Computed values

triclinic KSnS3 (space group P-1), under biaxial strain of -1.5% in the (001) plane / GGA-PBEsol / atomic volume 26.8 Å³/atom
zinc-blende BeS (space group F-43m), at 4.5 GPa / MACE-MPA-0 (machine-learned potential) / atomic volume 13.9 Å³/atom
hexagonal Zr3AuGa5 (space group P-62m) / GGA-PBEsol / atomic volume 17.5 Å³/atom
trigonal Sn2Si3C4Ge (space group P3m1), uniaxial strain ε = +1% along [11-20] / HSE / atomic volume 14.5 Å³/atom
Hf2Si (space group I4/mcm), -2% uniaxial strain along [110] / r²SCAN / atomic volume 18.3 Å³/atom
hexagonal MoN2 (space group P-6m2), at 2.5 GPa / GGA-PBEsol / atomic volume 9.2 Å³/atom
hexagonal Y2Cu2GeSn (space group P-6m2) / vdW-DF3-opt2 / atomic volume 20.1 Å³/atom
ReO3 (space group P6322) / PET-OMat-S (machine-learned potential) / atomic volume 11.8 Å³/atom [experiment: ReO3 (Pm-3m): volume = 13.02 Å³/atom (diffraction)]
orthorhombic Cu3Al5 (space group Pmm2) / GGA-PBEsol / atomic volume 13.9 Å³/atom
InAl4P3As2 (space group Imm2), -1.2% biaxial strain in the (001) plane / r²SCAN / atomic volume 22.1 Å³/atom
tetragonal Ga4AlAs5 (space group I-4) / HSE / atomic volume 22.9 Å³/atom
tetragonal InAl2PAs2 (space group I-4m2), at 2 GPa / GGA-PBEsol / atomic volume 23.0 Å³/atom